Simulation summary

## Ni2P (P-62m)
r2SCAN meta-GGA results
B_0: 209 GPa

## β-Ga2Se3 (Cc)
r2SCAN+rVV10 results
B_0: 38 GPa
experiment: bulk modulus = 51 GPa (powder, high-pressure X-ray diffraction)

## TeO₃ (P6₃22), no spin
r2SCAN meta-GGA results
B_0: 161 GPa

## EuAuSi (Imm2)
r2SCAN meta-GGA results
B_0: 80 GPa